GaInN2 in R3m
functional: PET-OMAD-S (machine-learned potential)
elastic stiffness coefficient c44: 57.32 GPa
ν_H: 0.301
theoretical Vickers hardness (H_v, empirical model): 10.24 GPa
isotropic aggregate V_P: 6.029 km s⁻¹
aggregate shear-wave velocity V_S: 3.214 km s⁻¹
Debye characteristic temperature from elastic data: 449.7 K

NbHf2CN2 in I4mm
functional: PET-OMAD-S (machine-learned potential)
elastic stiffness coefficient c44: 121.0 GPa
ν_H: 0.249
isotropic aggregate V_P: 6.279 km s⁻¹
aggregate shear-wave velocity V_S: 3.632 km s⁻¹
Debye characteristic temperature from elastic data: 534.0 K

GaBP2 in P3m1
functional: PET-OMat-S (machine-learned potential)
elastic stiffness coefficient c44: 68.48 GPa
ν_H: 0.208
theoretical Vickers hardness (H_v, empirical model): 11.16 GPa
isotropic aggregate V_P: 7.370 km s⁻¹
aggregate shear-wave velocity V_S: 4.474 km s⁻¹
Debye characteristic temperature from elastic data: 583.9 K

beta-nickel monoaluminide
functional: DFT (PBE)
elastic stiffness coefficient c44: 117.2 GPa
ν_H: 0.304
isotropic aggregate V_P: 6.588 km s⁻¹
aggregate shear-wave velocity V_S: 3.496 km s⁻¹
Debye characteristic temperature from elastic data: 506.5 K
expt.: C44 112.1 GPa (B2), Poisson's ratio 0.313 (polycrystal, 295 K)

SnSi5 in I-4m2
functional: GFN1-xTB (tight binding)
elastic stiffness coefficient c44: 41.90 GPa
ν_H: 0.306
theoretical Vickers hardness (H_v, empirical model): 5.448 GPa
isotropic aggregate V_P: 6.490 km s⁻¹
aggregate shear-wave velocity V_S: 3.431 km s⁻¹
Debye characteristic temperature from elastic data: 399.2 K

Cu2LiSi in Fm-3m
functional: DFT (PBEsol)
elastic stiffness coefficient c44: 106.1 GPa
ν_H: 0.277
isotropic aggregate V_P: 5.851 km s⁻¹
aggregate shear-wave velocity V_S: 3.249 km s⁻¹
Debye characteristic temperature from elastic data: 477.4 K

wurtzite InAs in P63mc
functional: DFT (PBEsol)
elastic stiffness coefficient c44: 20.94 GPa
ν_H: 0.301
theoretical Vickers hardness (H_v, empirical model): 3.840 GPa
isotropic aggregate V_P: 4.004 km s⁻¹
aggregate shear-wave velocity V_S: 2.135 km s⁻¹
Debye characteristic temperature from elastic data: 233.2 K
expt.: InAs (F-43m): Poisson's ratio 0.28 (polycrystal), longitudinal speed of sound 4.28 km/s, transverse speed of sound 2.35 km/s; InAs (sphalerite, F-43m): Vickers hardness 3.3 GPa, Debye temperature 249 K (0 K)

AlW2Ti in P4/mmm
functional: PET-OMAD-S (machine-learned potential)
elastic stiffness coefficient c44: 63.04 GPa
ν_H: 0.355
isotropic aggregate V_P: 4.665 km s⁻¹
aggregate shear-wave velocity V_S: 2.214 km s⁻¹
Debye characteristic temperature from elastic data: 298.1 K